DFT results

compound  space group  functional  mean atomic volume [Å3/atom]  observed
CoMnF6  P-1  r2SCAN+U  11.8  -
Cs2CuHgCl6  P42/mnm  r2SCAN+rVV10  27.9  -
Ba5PHF8  P4mm  r2SCAN+rVV10  19.8  -
Sr2CaBr6  P321  r2SCAN+rVV10  35.5  -
RaB2O3F2  P321  HSE06 hybrid DFT  11.6  -
Fe3TiO6  R3  r2SCAN meta-GGA  10.1  -
NaBiSnS4  P2/c  r2SCAN meta-GGA  25.4  -
strontium metavanadate (SrV2O6)  Cmce  r2SCAN+rVV10  15.6  SrV2O6 (Pnma): volume 12.49 Å³/atom (diffraction)
Hf2Br6Cl  C2/m  r2SCAN+rVV10  29.8  -
ScMg5Cu3  C222  r2SCAN meta-GGA  18.1  -
NaB2H7  P21212  r2SCAN meta-GGA  8.7  -
K2ZrS3  Cmc21  DFT (PBE)  29.8  -
KFe3TiO7  P312  r2SCAN+U  13.3  -
rhombohedral nickel trifluoride  R-3c  DFT (PBE)  11.4  -
FeCrO3  Pnma  r2SCAN meta-GGA  10.7  -
YFe3Co2  P6/mmm  r2SCAN meta-GGA  14.5  -
Cs3ScCl6  Fm-3m  DFT (PBE)  38.6  volume 34.44 Å³/atom (293 K, diffraction)
ZnMn2Cl6  Pnnm  r2SCAN+U+rVV10  21.5  -
LiSr2NpO6  P21/c  DFT (PBE)  14.2  -
Cs2Co2O5  R-3m  r2SCAN+rVV10  18.3  -
CrV2O7  C2  r2SCAN+U  12.7  -
Mn2CrO6  C2/m  r2SCAN meta-GGA  9.7  -
Tl2NbVCl6  P-3m1  r2SCAN+rVV10  24.6  -
NaAlS2  P41212  r2SCAN meta-GGA  22.2  -
HgFeF5  Immm  r2SCAN meta-GGA  15.1  -
Be2CrF6  P21/c  r2SCAN+U+rVV10  12.3  -
La2ZrAl3  P63/mmc  r2SCAN meta-GGA  24.4  -
BaGd2PdO5  P4/mbm  r2SCAN meta-GGA  14.3  volume 14.25 Å³/atom (diffraction)
cristobalite-type germania  P41212  HSE06 hybrid DFT  15.6  GeO2 (P42/mnm): volume 9.23 Å³/atom (diffraction)
Na3InO3  C2/m  DFT (PBE)  16.1  -
LiOH·3H2O  Cc  r2SCAN+D4  8.1  -
bismuth oxide bromide (BiOBr)  Pnma  r2SCAN+rVV10  21.7  BiOBr (P4/nmm): volume 20.64 Å³/atom (diffraction)